Computed values

Crystal; Space group; System; Method; Remark; Result; measured
CuAl2Se3I; Cm; -; DFT (r2SCAN); -; "lattice constant a 13.19 Å; lattice constant b 3.898 Å; lattice constant c 7.006 Å; density 4.497 g/cm³; mean distance to the nearest neighbour 2.420 Å; β of the conventional cell 99.29 °"; -
tetragonal VTiS4; I4_1md; -; DFT (LDA); -; volume 17.3 Å³/atom; -
Heusler AlNi2Hf; Fm-3m; Ga_Hf defect, on 1 of 8 sublattice sites; DFT-PBEsol; -; density of states within about 0.4 eV of the Fermi level 0.613 states/eV per atom; -
monoclinic Zr4AsSe3S2; C2/m; -; SevenNet-0 (machine-learned potential); -; formation energy -1.37 eV/atom; -
HgCd2Te3; -; thin film exposing the (100) face, ~14 Å thick ({11-20} of the parent hexagonal lattice), outermost Te replaced by S; DFT-PBEsol; -; electron affinity 4.66 eV; -
rhombohedral Rh; R-3m; -; r2SCAN+SOC; -; "density of states within about 0.2 eV of the Fermi level 1.481 states/eV per atom; mean Fermi velocity 4.016 10⁵ m/s"; -
trigonal Sn3Zr2S5Se5; P3m1; P_S defect (site 3 of 5), on 1 of 15 sublattice sites; rVV10; -; substitution energy 2.46 eV; -
zinc-blende BeO (1 1 0); -; t_film = 8.1 Å; rMGGAC; -; ionization energy 7.67 eV; -
rhombohedral CdK2Cs2As2; R-3m; -; hybrid DFT (HSE06); -; "density 3.261 g/cm³; mean distance to the nearest neighbour 3.136 Å; lattice constant a 5.962 Å; lattice constant c 30.09 Å; mean distance from As to its nearest neighbour 2.491 Å"; -
rhombohedral AlFeRuMn; R3m; neutral Fe_Mn defect, 32-atom host supercell; HSEsol; -; "density of states within about 0.4 eV of the Fermi level 0.385 states/eV per atom; spin polarisation near the Fermi level -24.86 %; net spin moment of the cell 16.71 μB; largest spin moment on one atom 3.879 μB"; -
MnNi3Zn2; P-3m1; (10-10) surface, 10.4 Å film; HSE12; -; "density of states within about 0.2 eV of the Fermi level 0.208 states/eV per atom; spin polarisation near the Fermi level 13.12 %; largest spin moment on one atom 4.286 μB"; -
tetragonal AgDyTe2; P-42_1m; -; DFT-PBEsol; -; volume 28.4 Å³/atom; -
gamma-VH2; Fm-3m; -; DFT-PBEsol; -; density of states within about 0.4 eV of the Fermi level 0.494 states/eV per atom; -
monoclinic Zr2ThO6; C2/m; -; DFT (r2SCAN); -; "density 6.402 g/cm³; mean distance to the nearest neighbour 2.068 Å; lattice constant a 10.69 Å; lattice constant b 3.953 Å; lattice constant c 7.244 Å; β of the conventional cell 120.1 °"; -
MgZn2S3; Imm2; -; SevenNet-l3i5 (machine-learned potential); -; formation energy -1.01 eV/atom; -
orthorhombic TaGaO4; Pnc2; -; hybrid DFT (HSE06); -; "calculated widest gap near the Fermi level 5.074 eV; calculated gap between filled and empty levels 5.074 eV"; TaGaO4 (P2/c): band gap 4.61 eV (powder, diffuse reflectance)
tetragonal Al6NiIrRu4; P4mm; -; DFT (r2SCAN); -; "lattice constant a 2.979 Å; lattice constant c 17.65 Å"; -
monoclinic InIrO4 (0 0 1); P2/c; t_film = 5.3 Å; SCAN+rVV10; -; ionization energy 6.00 eV; -
BeZn2Se2Te; P3m1; neutral Te vacancy, 24-atom cell; DFT (r2SCAN); -; "calculated widest gap near the Fermi level 1.939 eV; calculated gap between filled and empty levels 1.939 eV"; -
tetragonal Ga4Pd3Ba; P4/mmm; Au_Pd defect (8-fold site), with 8.33% gold; hybrid DFT (HSE06); -; density of states within about 0.4 eV of the Fermi level 0.363 states/eV per atom; -
cubic CoCaLiH6 (1 1 0); F-43m; t_film = 9.4 Å; LAK; -; electron affinity 2.52 eV; -
monoclinic CrCuBaTe3; P2_1/m; -; DFT-PBEsol; -; bulk modulus 40 GPa; -
tetragonal Ni4Pt2Co2SiGe3; I4mm; -; SOGGA; -; density of states within about 0.4 eV of the Fermi level 0.781 states/eV per atom; -
trigonal V5Ba5O14; P-3m1; Lu_Ba defect (9-fold site), on 1 of 5 sublattice sites; DFT (r2SCAN); doubtful; "density of states within about 0.4 eV of the Fermi level 0.295 states/eV per atom; spin polarisation near the Fermi level 26.25 %; net spin moment of the cell 4.607 μB; largest spin moment on one atom 1.989 μB"; -
monoclinic ordered PdSe0.5S1.5; Pc; -; hybrid DFT (HSE06); -; calculated smallest direct gap 1.601 eV; -
monoclinic Cu3Pd2Y2 (1 1 0); C2/m; t_film = 7.7 Å; DFT (LDA); -; density of states within about 0.2 eV of the Fermi level 0.563 states/eV per atom; -
4Hc-TaSe2; P6_3mc; I_Se defect (site 2 of 4), on 1 of 24 sublattice sites; rev-vdW-DF2; -; density of states within about 0.4 eV of the Fermi level 0.652 states/eV per atom; -
orthorhombic ZnCu2Au; Pmm2; In_Zn defect, on 1 of 8 sublattice sites; DFT-PBEsol; -; density of states within about 0.4 eV of the Fermi level 0.292 states/eV per atom; -
orthorhombic ordered Ba0.5Sr0.5Ge (0 1 0); Pmc2_1; t_film = 18.8 Å; PBEsol+D3(BJ); -; density of states within about 0.2 eV of the Fermi level 0.611 states/eV per atom; -
rhombohedral MgCaNa2Br6; R3; -; hybrid DFT (HSE06); -; "density 3.326 g/cm³; mean distance to the nearest neighbour 2.764 Å; lattice constant a 7.258 Å; lattice constant c 19.36 Å; mean distance from Na to its 6 nearest neighbours 2.993 Å"; -
tetragonal SnPtRhSc; I-4m2; Ag_Rh defect, on 1 of 8 sublattice sites; HISS; -; density of states within about 0.4 eV of the Fermi level 0.232 states/eV per atom; -
orthorhombic ordered Cd0.5Zn0.5O (0 1 0); Pna2_1; t_film = 13.7 Å; DFT-PBEsol; -; electron affinity 5.37 eV; -